Computed values

When Cu2PbNaCl6 in #1 is calculated with r2SCAN+rVV10, the electronic density of states N(EF) with SO coupling is 0.14 per eV per atom.
When Sr2IrO3 in Immm is calculated with r2SCAN meta-GGA, the C11 is 145 GPa, the C12 is 54.9 GPa, the C13 is 61.0 GPa, the C22 is 422 GPa, the C23 is 61.7 GPa and the C33 is 260 GPa.
We ran r2SCAN meta-GGA on PdEu in #63 and found that its magnitude of the Pd quadrupole coupling constant is 96.6 MHz and its highest Pd NQR frequency is 28.4 MHz.
We ran r2SCAN meta-GGA on K2H2P2O6·H2O in #14 and found that its mean atomic volume is 13.2 Å3/atom. Experimentally, it has a volume of 13.05 Å³/atom (100 K, diffraction).
When Ni2RuS4 in Imma is calculated with r2SCAN meta-GGA, the μ0M is 0.091 T and the spin polarization ratio at the Fermi level is 6 %.
We ran r2SCAN meta-GGA on Sn2Ga3FeY3 in #189 and found that its intraband plasma frequency is 1.36 eV, its r.m.s. Fermi speed is 2.30 ×10⁵ m/s, its ρ·λ is 67.1 ×10⁻¹⁶ Ω m², its minimum plasma frequency is 1.27 eV, its largest principal plasma frequency is 1.52 eV and its figure of merit ρλ along the optimal transport axis is 50.2 ×10⁻¹⁶ Ω m².
We ran r2SCAN meta-GGA on MnV3Ti2 in #166 and found that its spectral width of the hyperbolic regime is 0.00 eV and its average interband ε₂ between 800 and 2500 nm is 48.
When PdLaSr2 in #63 is calculated with r2SCAN meta-GGA, the principal component of the electric field gradient at the strontium site is -1.26 ×10²¹ V/m², the quadrupole asymmetry parameter for strontium is 0.20, the magnitude of the Sr quadrupole coupling constant is 9.28 MHz, the highest Sr NQR frequency is 1.54 MHz, the principal component of the electric field gradient at the lanthanum site is -3.47 ×10²¹ V/m² and the quadrupole asymmetry parameter for lanthanum is 0.89.
When Sn2PaTl3S6 in #12 is calculated with r2SCAN+rVV10, the mean Bader atomic volume of thallium is 30.2 Å³, the mean Bader atomic volume of protactinium is 19.0 Å³, the mean Bader atomic volume of tin is 22.3 Å³ and the mean Bader atomic volume of sulfur is 27.8 Å³.
When Al5Fe in #51 is calculated with r2SCAN meta-GGA, the principal component of the electric field gradient at the iron site is 3.08 ×10²¹ V/m² and the quadrupole asymmetry parameter for iron is 0.20.
When ZnNi2Nb in #225 is calculated with r2SCAN meta-GGA, the wavelength of the reflectance dip is 460 nm and the reflectance at the dip minimum is 51 %.
When BiRhSb in #14 is calculated with r2SCAN meta-GGA, the N_4d(EF) of Rh in states/(eV·Rh atom) is 0.30, the N_6s(EF) of Bi in states/(eV·Bi atom) is 0.028, the N_6p(EF) of Bi in states/(eV·Bi atom) is 0.25, the N_5s(EF) of Sb in states/(eV·Sb atom) is 0.027 and the N_5p(EF) of Sb in states/(eV·Sb atom) is 0.26.
When UCu2I8 in #12 is calculated with r2SCAN+rVV10, the magnetization M is 0.00 μ_B/atom.
When MgCs2Br4 in #11 is calculated with r2SCAN+rVV10, the formation energy from the elements is -1.92 eV per atom.
When Al2Zn4Ca3 in #12 is calculated with r2SCAN meta-GGA (remark: metallic, and in good metals electrons carry most of the heat), the B/G is 1.76, the compressional wave velocity is 4.81 km s⁻¹, the transverse sound velocity is 2.73 km s⁻¹, the mean sound velocity vm is 3.04 km s⁻¹, the TD is 324 K and the glass limit of κ_lat is 0.73 W/mK.
When TbKCs2F6 in #87 is calculated with r2SCAN meta-GGA, the distance between the nearest terbium and fluorine atoms is 2.19 angstrom, the distance between the nearest potassium and fluorine atoms is 2.58 angstrom and the distance between the nearest cesium and fluorine atoms is 3.10 angstrom.
When Pd6NbTi in #123 is calculated with r2SCAN meta-GGA, the principal component of the electric field gradient at the titanium site is -1.23 ×10²¹ V/m², the quadrupole asymmetry parameter for titanium is 0.00, the magnitude of the Ti quadrupole coupling constant is 7.35 MHz, the highest Ti NQR frequency is 1.57 MHz, the principal component of the electric field gradient at the niobium site is 0.75 ×10²¹ V/m² and the quadrupole asymmetry parameter for niobium is 0.00.
We ran r2SCAN with spin–orbit coupling on RbCuHfSe3 in P21/m and found that its r²SCAN bandgap including SOC is 0.53 eV. In the lab, RbCuHfSe3 (Cmcm) shows a band gap of 1.2 eV (powder, diffuse reflectance).
When NbTaZnO6 in #163 is calculated with r2SCAN meta-GGA, the formation energy from the elements is -2.62 eV per atom.
When NbMgLa2O6 in #148 is calculated with r2SCAN meta-GGA, the C15 is -1.8 GPa.
We ran r2SCAN meta-GGA on Al2CuPd2MgY3 in #38 and found that its volume-normalised absorption cross-section of a small spherical particle in water over 400–700 nm is 19 μm²/μm³ and its volume-normalised absorption cross-section of a small spherical particle in water over 700–1350 nm is 6.4 μm²/μm³.
When InY2Ge2 in #65 is calculated with r2SCAN meta-GGA, the unscreened Drude plasma energy is 3.80 eV, the smallest principal value of unscreened ħω_p is 3.50 eV, the lowest plasmon energy ħω_pl is 13.84 eV, the Q_LSP (−ε′/ε″) at 633 nm is 0.08, the solar absorptance αs (opaque) is 41 % and the visible light transmittance of a 10 nm film is 21 %.
When Sn5SrCl12 in #12 is calculated with r2SCAN+rVV10, the calculated band gap including spin-orbit coupling is 2.17 eV.
When AlMn4Hf5 in #123 is calculated with r2SCAN meta-GGA, the principal component of the electric field gradient at the aluminum site is -0.39 ×10²¹ V/m², the quadrupole asymmetry parameter for aluminum is 0.00, the magnitude of the Al quadrupole coupling constant is 1.38 MHz and the highest Al NQR frequency is 0.413 MHz.
We ran r2SCAN shifted to the HSE06 gap on TlP5 in #26 and found that its calculated onset energy in excess of the band gap Eg is 0.17 eV, its E_onset (direct absorption, α = 10/μm) is 2.27 eV, its direct optical absorption coefficient α at λ = 589 nm is 3.5 per μm and its ideal solar cell efficiency η (thickness L = 0.5 μm, direct absorption) is 21.7 %.
We ran r2SCAN+rVV10 on K2Ni(C4O2S2)2·2H2O in #14 and found that its mean Bader effective charge QB of K is 0.89 e, its mean Bader effective charge QB of Ni is 0.58 e, its mean Bader effective charge QB of H is 0.59 e, its mean Bader effective charge QB of C is 0.35 e, its mean Bader effective charge QB of O is -1.23 e and its mean Bader effective charge QB of S is -0.03 e.
When C8H12N2O3 in #2 is calculated with r2SCAN+rVV10, the hole effective mass at 3° from the a axis is 3.2 mₑ and the mh* (9° from b*) is 26 mₑ.
We ran r2SCAN meta-GGA on MgCa5 in #12 and found that its mean atomic volume is 39.4 Å3/atom.
When La3Pt4As4 in Immm is calculated with r2SCAN meta-GGA, the Re(ε) at 633 nm is 3.5 and the Im(ε) at 633 nm is 14.
We ran r2SCAN meta-GGA on Ga8Au2Pd in #12 and found that its mean Bader effective charge QB of Pd is -0.82 e, its mean Bader effective charge QB of Au is -1.00 e and its mean Bader effective charge QB of Ga is 0.35 e.
We ran r2SCAN meta-GGA on Mg2Ag4Zn3 in C2/m and found that its volume-normalised absorption cross-section of a small spherical particle in water over 400–700 nm is 16 μm²/μm³ and its volume-normalised absorption cross-section of a small spherical particle in water over 700–1350 nm is 2.4 μm²/μm³.
When EuBaSi in #62 is calculated with r2SCAN meta-GGA, the magnetization M is 0.00 μ_B/atom.